Simulation summary

MnTiF6 [Fm-3m, #225], uniaxial strain ε = +2% along [111]; DD-RSH-CAM; largest local magnetic moment (spin contribution): 4.572 μB
FeAuBi3 [P21/m]; PBEsol+SOC; largest local magnetic moment (spin contribution): 2.222 μB; maximum absolute local orbital moment: 0.228 μB
MnCu2SiS4 [Pmn21, #31]; DD-r²SCANH; largest local magnetic moment (spin contribution): 4.458 μB [observed: ordered moment = 4.1 μB (for Mn, 2 K, neutron powder diffraction)]
CuSO4 [I-4], on the lattice of AgSO4; HSE06; largest local magnetic moment (spin contribution): 0.815 μB [observed: unstrained CuSO4 (CuSO4 type, Pnma): ordered moment = 0.8 μB (for Cu, neutron diffraction)]
NiSnO2 [P63/mmc, #194]; r2SCAN (remark: not the ground state; doubtful: two programs disagree under PBEsol); largest local magnetic moment (spin contribution): 1.561 μB
GdAsO4 [I41/amd]; PBEsol+SOC; largest local magnetic moment (spin contribution): 6.750 μB; maximum absolute local orbital moment: 0.014 μB
Na2MnSnS4 [I-4, #82], +2% biaxial strain parallel to (001); SCAN+rVV10; largest local magnetic moment (spin contribution): 4.376 μB
HfVSi2O7 [C2, #5], pressurized to 3 GPa; WC; largest local magnetic moment (spin contribution): 2.482 μB